DFT results

spinel ZnIn2O4 in Fd-3m, cubic | r2SCAN meta-GGA | volume 12.7 Å³/atom
rhombohedral Zn2In2S5 in R3m, rhombohedral | HSE06 hybrid DFT | computed band gap 0.81 eV; vs measured: band gap = 2.7 eV (IIIa, 300 K, direct, E perpendicular to c, absorption)
rhombohedral LaBiO3 in R3c, rhombohedral | r²SCAN+rVV10 | volume 16.6 Å³/atom
orthorhombic Bi2Ga4O9 in Pbam, orthorhombic | evGW0 | computed band gap 5.13 eV; vs measured: band gap = 2.75 eV (powder)